First-principles data

| Compound | Space group | Case | Functional | Result | experiment |
|---|---|---|---|---|---|
| tetragonal CaTiB4C4 | P4/m, no. 83 | -3% biaxial strain in (001), no Poisson relaxation | LAK | calculated band gap 0.00 eV | - |
| monoclinic InGaS3 | C2/m, no. 12 | (100) in-plane biaxial strain of +2% | PET-OMat-S (machine-learned potential) | volume 22.7 Å³ per atom | - |
| EuGe2-type CaSi2 | - | - | DFT-PBEsol | density of states within about 0.2 eV of the Fermi level 0.203 states/eV per atom; mean Fermi velocity 6.586 10⁵ m/s; shear modulus (Hill average) 33.09 GPa; Young's modulus (Hill average) 84.49 GPa; energy relative to the R-3m structure 16.06 meV/atom; Poisson's ratio (Hill average) 0.277 | - |
| rhombohedral InAlO3 | R3c, no. 161 | - | PBE0@PBE | calculated band gap 4.75 eV | - |
| orthorhombic SrMgF4 | Pmn2_1, no. 31 | - | DFT (LDA) | formation energy -4.03 eV per atom | - |
| LaGdCuO4 | Cmmm | - | DFT-PBEsol | formation energy -2.69 eV per atom | - |
| MnCoB8 | P2/m | +3% biaxial strain in the (001) plane | DFT-PBE | net magnetic moment 0.12 μB per atom | - |
| nickeline (NiAs) | P6_3/mmc, no. 194 | at p = 7.5 GPa | DFT-PBEsol | volume 13.3 Å³ per atom | NiAs (P63/mmc) at ambient pressure: volume = 14.07 Å³/atom (diffraction) |
| trigonal InAl2As2Sb | P3m1, no. 156 | - | PET-OMAD-S (machine-learned potential) | elastic constant C44 24.16 GPa; Poisson's ratio (Hill average) 0.298; Vickers hardness (empirical estimate) 3.839 GPa; longitudinal speed of sound in a polycrystal 4.371 km/s; transverse speed of sound in a polycrystal 2.346 km/s; elastic Debye temperature 262.0 K | - |
| orthorhombic SnGeSi2O8 | Imm2, no. 44 | (100) in-plane biaxial strain of +2.4% | DFT-PBEsol | longest distance from Ge to its first shell of neighbours 1.967 Å; strain normal to the (100) plane -0.940 % | - |
| rhombohedral Al2Te3 | R3, no. 146 | shear strain of +4.5% between the [1-100] and [0001] directions | CHGNet 0.3.0+D3(BJ) (machine-learned potential) | energy relative to the unstrained cell 0.760 meV/atom; shear stress 0.157 GPa | - |
| monoclinic Ni8GeSi7 | Cm, no. 8 | - | DFT-r2SCAN | shortest distance from Ge to its first shell of neighbours 2.318 Å; longest distance from Ge to its first shell of neighbours 2.698 Å | - |
| Pb3STe2 | I4/mmm | +0.8% biaxial strain in the (001) plane | DFT-PBE | volume 33.3 Å³ per atom | - |
| tetragonal MnFeNi2 | P4/mmm, no. 123 | - | DFT-PBE | lattice constant a 2.627 Å; lattice constant c 6.866 Å; density 7.995 g/cm³; mean distance to the nearest neighbour 2.519 Å | - |
| tetragonal TiCoNiAl | P4mm, no. 99 | - | DFT (LDA) | net magnetic moment 0.00 μB per atom | - |
| trigonal CdHgBeTe3 | P3m1, no. 156 | [1-100] axis strained uniaxially by +0.75% | RPBE | calculated band gap 0.65 eV | - |